Simulation summary

Formula & Space group & Case & Theory & Remark & Result & measured \\
\hline
zinc-blende AsB & - & +2.4% (111) biaxial strain, out-of-plane dimension fixed & GW (G0W0 from PBEsol) & - & theoretical min. direct gap 3.809 eV & unstrained AsB (zinc blende, F-43m): smallest direct gap 4.12 eV (300 K, spectroscopic ellipsometry) \\
KF & Fm-3m & - & PBEsol & - & cell length a 5.292 Å; mass density 2.603 g/cc; mean NN distance 2.646 Å & a = 5.35 Å (rock-salt, 298 K), density 2.49 g/cm³ (B1) \\
cubic diamond (C) & - & - & non-SCC DFTB+LJ (tight binding) & - & theoretical min. direct gap 7.730 eV & smallest direct gap 7.3 eV (diamond, 298 K) \\
MgO & - & [001] axis strained uniaxially by -0.8% & PBEsol & - & mass density 3.603 g/cc; mean NN distance 2.088 Å; min. O–1NN distance 2.088 Å; longest center-to-vertex distance in the O coordination polyhedron 2.109 Å; mean transverse normal strain 0.191 % & unstrained MgO (Fm-3m): density 3.58 g/cm³ (Irtran 5) \\
GeMgO2 & R-3m & - & PBE0@PBE & - & theoretical min. direct gap 3.141 eV & - \\
Nb2Ti & P-3m1 & - & PBEsol & - & compression modulus 159 GPa & - \\
Si5Sn & I-4m2 & - & LDA & doubtful: the gap is so narrow that the bands may be inverted & electron band mass 0.27 m₀ & - \\
cubic Nb3Sn & - & - & PBEsol & - & ΔH_f -0.2 eV/atom & NbSn0.3333 (alloy, Pm-3n): formation enthalpy -21.59 kJ/mol (298 K, Knudsen effusion mass spectrometry at high temperature) \\
Ga4SbN3 & P-43m & - & PBEsol & - & compression modulus 118 GPa & - \\
merenskyite (PdTe2) & - & (0001)-plane biaxial strain: -2.4% & PBEsol & without LO-TO splitting & ω_max(Γ) 190 cm⁻¹ & - \\
2H-S2Sn & - & (0001)-plane biaxial strain: +1% & PBE0@PBE & - & theoretical min. direct gap 2.961 eV & unstrained S2Sn (P-3m1): smallest direct gap 2.88 eV (optical measurement) \\
Bi2O2Se & I4/mmm & (001)-plane biaxial strain: +0.75% & PBE & - & electron band mass 0.16 m₀ & unstrained Bi2O2Se (I4/mmm): electron mass 0.13 m_e (in the basal plane, Shubnikov-de Haas oscillations) \\